Simulation summary

At the DFT (r2SCAN) level, GaIn₂P₃ in Imm2, No. 44 shows an average volume per atom of 24 Å³ per atom.
At the DFT (PBEsol) level, Ga₂BiLaO₆ in I4̄2m, No. 121 shows an average volume per atom of 12 Å³ per atom.
At the MACE-MPA-0 (machine-learned potential) level, Ni₃PtGe₄ in Pm, No. 6 shows an average volume per atom of 15 Å³ per atom.
According to PET-OMAD-S (machine-learned potential), Ga₃AlCu₄O₈ in P3̄m1, No. 164 (ε_biax = -2.4% in the (0001) plane) has an average volume per atom of 10 Å³ per atom.
According to SevenNet-l3i5 (machine-learned potential), Ti₄HfN₅ in Immm, No. 71 has an average volume per atom of 10 Å³ per atom.
At the DFT (PBEsol) level, PbLiGe in P6₃/mmc, No. 194 shows an average volume per atom of 22 Å³ per atom.
At the PET-MAD-S 1.6 (machine-learned potential) level, NiCoSi₄ in P4/mmm, No. 123 (ε_biax = +2% in the (001) plane) shows an average volume per atom of 13 Å³ per atom.
According to DFT (PBEsol), W3MoO12 in Pmm2 has an average volume per atom of 14 Å³ per atom.
At the DFT (PBEsol) level, Al₂Nb in I4/mmm, No. 139 (external pressure of 9 GPa) shows an average volume per atom of 15 Å³ per atom.
At the WC level, AlB2-type YB₂ in P6/mmm, No. 191 shows an average volume per atom of 12 Å³ per atom. In experiments on YB2 (P6/mmm), the volume is 12.12 Å³/atom (diffraction).
At the r²SCAN+D3(BJ) level, NaYZr2O6 in Amm2 (at 1.5 GPa) shows an average volume per atom of 14 Å³ per atom.
According to PET-OMat-S (machine-learned potential), Ti6AlInC2 in Pmma has an average volume per atom of 15 Å³ per atom.
At the DFT (PBEsol) level, β-Sn in I41/amd shows an average volume per atom of 27 Å³ per atom. When it is measured, the volume is 27.06 Å³/atom (298 K, diffraction).
According to DFT (LDA), InP in R3̄m, No. 166 (external pressure of 12 GPa) has an average volume per atom of 22 Å³ per atom. In the lab, InP (F-43m) at ambient pressure shows a volume of 25.03 Å³/atom (diffraction).
According to MACE-MPA-0 (machine-learned potential), PbMgGe₂N₄ in Cm, No. 8 (external pressure of 10 GPa) has an average volume per atom of 13 Å³ per atom.
According to DFT (PBEsol), PbGe₄Se₂Te₃ in Cm, No. 8 has an average volume per atom of 26 Å³ per atom.
According to MACE-MPA-0 (machine-learned potential), Zn₂SrPAs in P3m1, No. 156 has an average volume per atom of 22 Å³ per atom.
At the BLYP level, Zr4S7Se in R3m shows an average volume per atom of 26 Å³ per atom.
According to PET-OMat-S (machine-learned potential), AlInPSb in R3m, No. 160 has an average volume per atom of 28 Å³ per atom.
According to GFN1-xTB (tight binding), PbSi₅N₈ in Pm, No. 6 has an average volume per atom of 12 Å³ per atom.
At the DFT (LDA) level, CoB in Pnma shows an average volume per atom of 7 Å³ per atom. In the lab, it shows a volume of 7.86 Å³/atom (diffraction).
At the DFT (PBEsol) level, Nb₃ZrC₂N₂ in Pm, No. 6 shows an average volume per atom of 11 Å³ per atom.
At the DFT (LDA) level, InB3N2P2 in P3m1 shows an average volume per atom of 11 Å³ per atom.
At the PET-OMAD-S (machine-learned potential) level, Zn₂SSe in R3̄m, No. 166 shows an average volume per atom of 17 Å³ per atom.